Within DFT-HSE06, Sc2PdAl3 (R-3m) is found to have a volume per atom of 17.5 Å³/atom.

Experiment gives SiS2 (I-42d) a volume of 21.34 Å³/atom (diffraction). Within SCAN+rVV10, tetragonal SiS2 (I-42d) is found to have a volume per atom of 21.6 Å³/atom.

Within HSE06+D3(BJ), VClBr3 (Pmn21) (at 1 GPa) is found to have a volume per atom of 29.1 Å³/atom.

Within r²SCAN+D3(BJ), ordered LaInSe2.5S0.5 (Cm) is found to have a volume per atom of 30.1 Å³/atom.

Within PBEsol+D3(BJ), AgBi3Se6 (P-1) (remark: doubtful: it relaxed to a cell whose proportions differ from the given one's by over 8%) is found to have a volume per atom of 24.7 Å³/atom.

Within SCAN, TaHfInC (P-3m1) is found to have a volume per atom of 16.2 Å³/atom.

GaAl2BN4 (I-4) (at 2 GPa) was studied in DFT-r2SCAN, where its volume per atom equals 9.3 Å³/atom.

When unstrained PtAl2 (Fm-3m) is measured, the volume is 17.20 Å³/atom (diffraction). Within TPSS, fluorite-type PtAl2 (+1.2% uniaxial strain along [111]) is found to have a volume per atom of 17.4 Å³/atom.

Within DFT (LDA), ordered Sr0.5Ba0.5Br (R-3m) is found to have a volume per atom of 42.6 Å³/atom.

Rb2LiRhBr6 (P-3m1) was studied in SevenNet-0+D3(BJ) (machine-learned potential), where its volume per atom equals 28.6 Å³/atom.

Within DFT-HSE06, NaLiH4O2BrI (Pm) is found to have a volume per atom of 16.1 Å³/atom.

Within r²SCAN+rVV10, RuNiIr (I4mm) is found to have a volume per atom of 12.7 Å³/atom.

As measured, unstrained Ba (Im-3m) has a volume of 63.44 Å³/atom (300 K, diffraction). Within DFT-PBEsol, Ba (Im-3m) (-1.5% biaxial strain in the (001) plane) is found to have a volume per atom of 57.3 Å³/atom.

ordered Sn0.1Ge0.3Si0.6 (R3m) (+2.4% biaxial strain in the (0001) plane) was studied in GFN1-xTB (tight binding), where its volume per atom equals 24.4 Å³/atom.

Ti6In2O (P4/mmm) was studied in DFT (LDA), where its volume per atom equals 15.2 Å³/atom.

Ag2CdSiS4 (I-42m) was studied in DFT-PBEsol, where its volume per atom equals 21.5 Å³/atom.

NiSnTe2 (R-3m) was studied in WC, where its volume per atom equals 23.8 Å³/atom.

CaMg2P2 (P-3m1) was studied in PET-OMAD-S (machine-learned potential), where its volume per atom equals 21.1 Å³/atom.

Within SevenNet-l3i5+D3(BJ) (machine-learned potential), ZnAlCl4 (P-1) is found to have a volume per atom of 26.8 Å³/atom.

ordered Sn0.5Si0.5O2 (Cmmm) (+2% biaxial strain in the (010) plane) was studied in DFT-PBEsol, where its volume per atom equals 10.3 Å³/atom.

Within vdW-DF3-opt1, Zn4S3Te (I-42m) is found to have a volume per atom of 21.3 Å³/atom.

MgZn5O6 (P-3m1) (-0.5% uniaxial strain along [0001]) was studied in rigid-ion Morse (force field), where its volume per atom equals 9.1 Å³/atom.

HfSnO4 (Cmmm) (at 5 GPa) was studied in TM, where its volume per atom equals 12.1 Å³/atom.

ordered Ga0.6Al0.4P0.4Sb0.6 (R3m) was studied in DFT-PBEsol, where its volume per atom equals 25.1 Å³/atom.

Within rVV10+SOC, CsY2TlSe4 (P-6m2) is found to have a volume per atom of 31.0 Å³/atom.

Within CHGNet 0.3.0 (machine-learned potential), Tl3In2Cl2Br3 (Cm) (-2.4% biaxial strain in the (001) plane) is found to have a volume per atom of 36.0 Å³/atom.

Within DFT-HSE06, Li4Co (I4/m) is found to have a volume per atom of 16.3 Å³/atom.

Within DFT-PBEsol, ordered HfTa0.5Nb0.5C2 (Pmm2) is found to have a volume per atom of 11.5 Å³/atom.

LiTiRhPb (F-43m) (at 10 GPa) was studied in rev-vdW-DF2, where its volume per atom equals 15.0 Å³/atom.

Within PET-OMat-S (machine-learned potential), NiAuIn (F-43m) is found to have a volume per atom of 18.7 Å³/atom.

Within DFT-HSE06, In3BN4 (P-43m) (at 3 GPa) is found to have a volume per atom of 12.2 Å³/atom.

AgCuIn (I4mm) was studied in WC, where its volume per atom equals 16.7 Å³/atom.